Computed values

1. Ti$_3$HgC$_2$ (#194): r²SCAN net moment 0.0 μB/atom
2. PdSbO$_4$ (#109): r2SCAN+rVV10 density 7.03 g/cm³, energy above competing phases -3 meV/atom, cohesive energy 4.19 eV/atom, states at Fermi level 0.12 per eV per atom
3. swedenborgite BaCaFe$_4$O$_7$ (#33): r2SCAN+U largest atomic moment 3.69 μB, magnetisation 0.00 T, lead of parallel spins over the best other order -117 meV per magnetic atom
4. S2Br2 (Aea2): r2SCAN+D4 volume 30 Å³/atom; vs expt.: volume = 30.02 Å³/atom (diffraction)
5. Mn$_2$AlCr$_3$Se$_8$ (#166): r2SCAN+rVV10 largest atomic moment 4.22 μB, magnetisation 0.74 T, lead of parallel spins over the best other order 2 meV per magnetic atom
6. cotunnite-type SrH$_2$(100) surface (#62): r²SCAN surface energy 0.5 J/m2
7. rock-salt MgS: HSE theoretical least direct gap 4.89 eV
8. Mn$_2$Pd$_3$CuIn$_2$(01-15) surface (#160): r²SCAN surface energy 1.3 J/m2